Within r2SCAN, cubic MgIn5O8 (space group F-43m) is found to have a calculated band gap of 0.00 eV.
Within HSE06, tetragonal thorium germanate (ThGeO4) (space group I41/amd) is found to have a calculated band gap of 5.82 eV.
rhombohedral Bi6MoO12 (space group R-3) was studied in HSE06, where its calculated band gap equals 2.70 eV.
Within DD-r²SCANH, cubic TiFeCoAl (space group F-43m) is found to have a calculated band gap of 0.64 eV.
Within HSE06, orthorhombic HgZn3Se4 (space group Pmn21) is found to have a calculated band gap of 1.70 eV.
Sr2YAg5S6 (space group C2/m) was studied in r2SCAN, where its calculated band gap equals 1.68 eV.
Within HSE06, monoclinic Lu2Zr2O7 (space group C2/m) is found to have a calculated band gap of 5.82 eV.
Within r2SCAN, tetragonal Fe4Ni15Al (space group P4/mmm) is found to have a calculated band gap of 0.00 eV.
monoclinic Tl2Sb3Te6 (space group C2/m) was studied in r²SCAN+rVV10, where its calculated band gap equals 0.00 eV.
Within HSE06, orthorhombic tantalum oxyphosphate (TaO(PO4)) (space group Pnma) is found to have a calculated band gap of 4.60 eV.
In the lab, AlF3 (R-3c) shows a band gap of 11.0 eV (approximate value). Within r2SCAN, tetragonal aluminium fluoride (AlF3) (space group P4/nmm) is found to have a calculated band gap of 8.61 eV.
tetragonal KBa4Bi3O (space group I4/mcm) was studied in r²SCANh, where its calculated band gap equals 1.50 eV.
tetragonal Li2MgGeTe4 (space group I-4) was studied in HSE06, where its calculated band gap equals 1.93 eV.
Within HSE06, orthorhombic La2ZrO5 (space group Pnma) is found to have a calculated band gap of 5.21 eV.
trigonal LiTh2S3 (space group P-3m1) was studied in r2SCAN, where its calculated band gap equals 0.00 eV.
Within HSE06, monoclinic Ba2Bi2O5 (space group P21/c) is found to have a calculated band gap of 3.10 eV.
rhombohedral Ge2Te3 (space group R-3) was studied in HSE06+D3, where its calculated band gap equals 1.13 eV.
Within r²SCAN+rVV10, monoclinic CaGd2Te4 (space group C2/m) is found to have a calculated band gap of 1.27 eV.
orthorhombic BaCdS2 (space group Pnma) was studied in HSE06, where its calculated band gap equals 2.78 eV.
rhombohedral In2TeSe (space group R3m) was studied in r²SCAN+rVV10, where its calculated band gap equals 0.51 eV.
As measured, CaZn2Sb2 (P-3m1) has a band gap of 0.26 eV (polycrystal, thermal gap from the Seebeck maximum). Within vdW-DF-cx, trigonal CaZn2Sb2 (space group P-3m1) is found to have a calculated band gap of 0.00 eV.
When Ga2Te3 (F-43m) is measured, the band gap is 1.1 eV (298 K). Within DD-r²SCANH with spin-orbit coupling, monoclinic digallium tritelluride (Ga2Te3) (space group Cc) is found to have a calculated band gap of 1.26 eV.
monoclinic KBi5S8 (space group Cm) was studied in an optimally tuned hybrid with spin-orbit coupling, where its calculated band gap equals 1.11 eV.
Within HSE06, monoclinic Ca2NdTaO6 (space group Pc) (remark: 4f levels left out) is found to have a calculated band gap of 6.02 eV.